Formula & Symmetry & System & Method & Remark & Result & experiment \\
\hline
Ba2MgCd3Ge4 & C222 & +1% biaxial strain in the (001) plane & WC & doubtful & density of states within about 0.2 eV of the Fermi level 0.381 states/eV per atom & - \\
MgLaAg2Zn2 & P-3m1 & - & HSE & - & density of states within about 0.2 eV of the Fermi level 0.570 states/eV per atom; elastic constant C11 113.0 GPa; elastic constant C12 50.57 GPa; elastic constant C13 37.26 GPa; elastic constant C33 86.43 GPa; elastic constant C44 -1.49 GPa & - \\
Ga2AlN3 & I-4m2 & at 7.5 GPa & HSE & - & calculated band gap 4.0 eV & Ga2AlN3 (alloy, P63mc): band gap = 4.09 eV (film, photoluminescence peak) \\
CdHgZn2Se3Te & P1 & - & WC & doubtful: it includes the strain energy of another functional's geometry & formation energy -0.5 eV per atom & - \\